r2SCAN0 gives fluorite-type plumbous fluoride a theoretical smallest direct band-gap energy Eg,dir of 6.93 eV. Experimentally, it has a band gap of 5.0 eV (cubic).

RPBE predicts that rock-salt lithium chloride has an average volume per atom of 18.2 A^3/atom. Experiment gives LiCl (Fm-3m) a volume of 17.00 Å³/atom (diffraction).

RPBE predicts that D022 VNi₃ has an average volume per atom of 11.5 A^3/atom. As measured, it has a volume of 11.31 Å³/atom (diffraction).

r2SCAN+U with independent particles and HSE06's gap, where absorption reaches 1 per μm gives columbite-type nickel(II) niobate (using the r2SCAN+U-optimized structure) (remark: by direct transitions alone, 0.39 eV above the indirect gap) a theoretical optical band gap of 4.54 eV. Experiment gives it a band gap of 2.2 eV (columbite-type orthorhombic).

PBEsol predicts that dipotassium trimolybdate in C2/c has a theoretical smallest direct band-gap energy Eg,dir of 3.37 eV.

r2SCAN-L predicts that KCN in Pmmn has a theoretical smallest direct band-gap energy Eg,dir of 5.54 eV.

r2SCAN-L gives Th₃Si₂ in P4/mbm an average volume per atom of 25.8 A^3/atom. In the lab, it shows a volume of 25.50 Å³/atom (diffraction).

revPBE+D3 gives Pd2HfGa in Fm-3m a length of lattice vector a of 6.328 Å.

HSEsol predicts that orthorhombic LuFeO3 in Pnma has a length of lattice vector a of 5.508 Å, a cell length b of 7.503 Å and a lattice parameter c of 5.162 Å. Experimentally, it has a = 5.547, b = 7.565, c = 5.213 Å (diffraction, on the paper's own axes).

HSE06 gives tarapacaite (dipotassium chromate) (remark: the highest polar mode's) a zone-centre transverse optical phonon frequency of 992 cm-1.

PBEsol gives löllingite-type ruthenium diarsenide a length of lattice vector a of 5.429 Å, a cell length b of 6.168 Å and a lattice parameter c of 2.967 Å. In the lab, it shows a = 5.428, b = 6.183, c = 2.969 Å (diffraction, on the paper's own axes).

PBE+U gives cubic GaV₄Se₈ an average volume per atom of 22.1 A^3/atom. Measurements on it find a volume of 20.02 Å³/atom (diffraction).